First-principles data

Compound & Space group & System & Method & Remark & Result & lab value \\
\hline
HgZnSSe & P3m1 & ε_biax = +1.6% in the (0001) plane & hybrid DFT (HSE06) & - & calculated smallest valence-to-conduction band gap at the same k-point 0.846 eV & - \\
Zn2V3O8 & P31c & - & PBE+U & - & mean atomic volume 11.2 Å³ per atom & - \\
In3GaTeSe3 & P3m1 & at 1 GPa & PBE+D3(BJ) & - & mean atomic volume 28.6 Å³ per atom & - \\
CoAu₂Cu & C2/m & ε_biax = +2% in the (100) plane & DFT (r2SCAN) & - & magnetic moment per atom 0.51 Bohr magnetons per atom & - \\
CuBr₂ & P2₁/c & - & DFT (LDA) & doubtful: it includes the strain energy of another functional's geometry & E_form -0.47 eV atom⁻¹ & CuBr2 (C2/m): formation enthalpy = -139 kJ/mol (298 K) \\
K₂MnGe₂O₆ & C222₁ & - & PBE+U & - & largest single-site spin moment (m_max) 4.580 Bohr magnetons & - \\
NaCuTiN₂ & P4̄m2 & - & RPBE & - & effective mass of electrons 0.93 mₑ & - \\
ScZnInO4 & R3m & -1.6% uniaxial strain along [11-20] & SevenNet-l3i5+D3(BJ) (machine-learned potential) & - & elastic strain energy 1.384 meV/atom; uniaxial stress (+ tensile, − compressive) -2.170 GPa & - \\
VCoSi & F4̄3m & uniaxial strain ∥ [001]: +1% & DFT (PBE) & - & mean atomic volume 13.3 Å³ per atom & unstrained VCoSi (Pnma): volume = 12.23 Å³/atom (293 K, diffraction) \\
In₄Al₂P₃Sb₂As & Cm & - & DFT (PBEsol) & - & volumetric mass density 4.794 g/cm^3; average nearest-neighbour interatomic distance 2.517 Å; lattice parameter a 13.94 Å; lattice parameter b 4.230 Å; c 11.96 Å; ∠(a, c) of the conventional cell 114.7 ° & - \\
SiC & P3m1 & - & HSEsol & - & calculated smallest valence-to-conduction band gap at the same k-point 3.203 eV & SiC (cubic, F-43m): smallest direct gap = 6.0 eV (300 K) \\
SnGe₃Se₄ & P1̄ & - & rev-vdW-DF2 & - & volumetric mass density 5.521 g/cm^3; average nearest-neighbour interatomic distance 2.618 Å; lattice parameter a 5.946 Å; lattice parameter b 5.949 Å; c 11.81 Å & - \\
orthorhombic tridymite (SiO2) & C2221 & +1.5% uniaxial strain along [010] & revPBE & - & effective mass of electrons 0.56 mₑ & SiO2 (amorphous): electron mass = 0.5 m_e (film, tunnelling effective mass, thermally grown thin oxide, Fowler-Nordheim tunnelling) \\
CuCl₂ & P4/mmm & - & PET-OMat-S (machine-learned potential) & doubtful: it includes the strain energy of another functional's geometry & total-energy difference E − E_R3̄m 117.5 meV/atom & - \\
Cs2Pb2ClBr5 & Fmm2 & - & DFT (LDA) & - & lowest zone-centre optic mode frequency (negative when imaginary) 19.40 cm⁻¹ & - \\
Re₂S₃Te & P3m1 & - & DFT (PBE) & - & electronic density of states near the Fermi level (within about 0.2 eV) 0.753 states/eV per atom; spin polarisation near the Fermi level 11.10 %; largest single-site spin moment (m_max) 0.416 Bohr magnetons & - \\
YTlOSe & Pmm2 & ε_biax = +0.8% in the (010) plane & DFT (PBE) & - & lattice parameter a 3.839 Å; lattice parameter b 4.595 Å; c 6.754 Å; volumetric mass density 5.411 g/cm^3; average nearest-neighbour interatomic distance 2.510 Å; shortest Tl nearest-neighbour distance 2.977 Å & - \\
CsLiSnN₂ & P4̄m2 & - & DFT (PBE) & - & calculated smallest valence-to-conduction band gap at the same k-point 0.858 eV & - \\
R-Nb₂O₅ & C2/m & ε_biax = -2% in the (001) plane & DFT (PBE) & doubtful: the pseudopotential, basis or grid may have caused an error & mean atomic volume 14.0 Å³ per atom & unstrained Nb2O5 (C2/m): volume = 14.64 Å³/atom (diffraction) \\
tetragonal WSi₂ & I4/mmm & uniaxial strain ∥ [100]: -1% & MACE-MPA-0 (machine-learned potential) & - & lowest zone-centre optic mode frequency (negative when imaginary) 245.6 cm⁻¹ & - \\
Ba₃ZrTi₂O₉ & Pmm2 & 10 GPa & DFT (PBEsol) & - & lattice parameter a 3.988 Å; lattice parameter b 11.85 Å; c 4.013 Å; volumetric mass density 6.506 g/cm^3; average nearest-neighbour interatomic distance 2.097 Å; shortest O nearest-neighbour distance 1.866 Å & - \\
Ge₄Si & Imma & ε_biax = -1% in the (010) plane & GFN1-xTB (tight binding) & - & mean atomic volume 23.6 Å³ per atom & - \\
full-Heusler MnRh₂Ti & - & - & r2SCAN+rVV10 & doubtful & mean magnitude of the group velocity on the Fermi surface 3.695 10⁵ m/s & - \\
Li₆SiWTe₈ & P4̄2m & ε_biax = +0.8% in the (001) plane & DFT (PBE) & - & lattice parameter a 6.724 Å; c 13.10 Å; volumetric mass density 3.573 g/cm^3; average nearest-neighbour interatomic distance 2.637 Å; shortest Te nearest-neighbour distance 2.551 Å; longest Te–X distance (X = first-shell neighbor) 2.866 Å & - \\
Ag₂P₂Te₃S₃ & Cm & - & PET-OMat-S+D3(BJ) (machine-learned potential) & - & mean atomic volume 23.8 Å³ per atom & - \\
Na₅Mn₇O₁₆ & P2/m & - & DFT (r2SCAN) & - & largest single-site spin moment (m_max) 3.850 Bohr magnetons & - \\
ZnSiS₃ & R3c & - & PBE+D3 & - & effective mass of electrons 0.16 mₑ & - \\
Fe₃Si & Pm3̄n & - & SCAN & - & electronic density of states near the Fermi level (within about 0.2 eV) 0.447 states/eV per atom; spin polarisation near the Fermi level -15.07 %; largest single-site spin moment (m_max) 2.600 Bohr magnetons & Fe3Si (DO3, Fm-3m): ordered moment = 2.2 μB (for Fe, B site) \\
LiNiVO₄ & Cmcm & +3.6% shear deformation between [010] and [100] & DFT (PBE) & - & average nearest-neighbour interatomic distance 1.799 Å; shortest V nearest-neighbour distance 1.698 Å; longest V–X distance (X = first-shell neighbor) 1.784 Å & - \\
YInN₂ & P4/mmm & ε_biax = -1% in the (001) plane & DFT (PBE) & - & calculated energy band gap 0.00 eV & - \\
Ga₄PAs₃ & R3m & ε_biax = +0.5% in the (0001) plane & PET-OMat-S (machine-learned potential) & - & mean atomic volume 23.2 Å³ per atom & - \\
Ga3Al3As5Sb & P3m1 & - & GFN1-xTB (tight binding) & without LO-TO splitting & maximum zone-center phonon frequency (no LO-TO splitting) 394 cm⁻¹ & - \\